Simulation summary

When Cu2ScAlO4 [P-3m1] is calculated with MACE-MPA-0 (machine-learned potential) (remark: without LO-TO splitting), the highest-frequency Γ mode without LO–TO splitting is 727 1/cm.
We ran bond-order (force field) on hexagonal CdSe (remark: without LO-TO splitting) and found that its highest-frequency Γ mode without LO–TO splitting is 228 1/cm.
When InGaAl2P4 [P3m1] is calculated with r²SCAN (remark: without LO-TO splitting), the highest-frequency Γ mode without LO–TO splitting is 450 1/cm.
When Ba3HfTi2O9 [Pmm2] is calculated with SevenNet-l3i5 (machine-learned potential) (remark: without LO-TO splitting), the highest-frequency Γ mode without LO–TO splitting is 667 1/cm.
When HfNbC2 [P4/mmm, #123] (+4.5% biaxial strain parallel to (001)) is calculated with GGA-PBE (remark: without LO-TO splitting), the highest-frequency Γ mode without LO–TO splitting is 642 1/cm.
When PtCu [P4/mmm, #123] (at 3 gigapascals) is calculated with GGA-PBEsol (remark: without LO-TO splitting), the highest-frequency Γ mode without LO–TO splitting is 247 1/cm.
When LiCs3BrICl2 [P4/mmm, #123] is calculated with PET-OMat-S (machine-learned potential) (remark: without LO-TO splitting), the highest-frequency Γ mode without LO–TO splitting is 125 1/cm.
We ran MACE-MPA-0 (machine-learned potential) on B2 RuAl [Pm-3m, #221] (+2.4% biaxial strain parallel to (001)) (remark: without LO-TO splitting) and found that its highest-frequency Γ mode without LO–TO splitting is 265 1/cm.
We ran SevenNet-l3i5 (machine-learned potential) on Ti2NbWCo8 [Pmm2, #25] (remark: without LO-TO splitting) and found that its highest-frequency Γ mode without LO–TO splitting is 346 1/cm.
We ran MACE-MPA-0 (machine-learned potential) on Au2SrSnO4 [P-3m1] (remark: without LO-TO splitting) and found that its highest-frequency Γ mode without LO–TO splitting is 612 1/cm.
We ran r2SCAN+rVV10 on MoCrS4 [P-6m2, #187] (+2.4% biaxial strain in (0001), no Poisson relaxation) (remark: without LO-TO splitting) and found that its highest-frequency Γ mode without LO–TO splitting is 486 1/cm.
When trigonal BaSi2 [P-3m1] is calculated with PET-OMat-S (machine-learned potential) (remark: without LO-TO splitting), the highest-frequency Γ mode without LO–TO splitting is 387 1/cm. Experiment gives BaSi2 (orthorhombic, Pnma) a highest zone-centre phonon of 486 cm⁻¹ (film, Raman microscopy).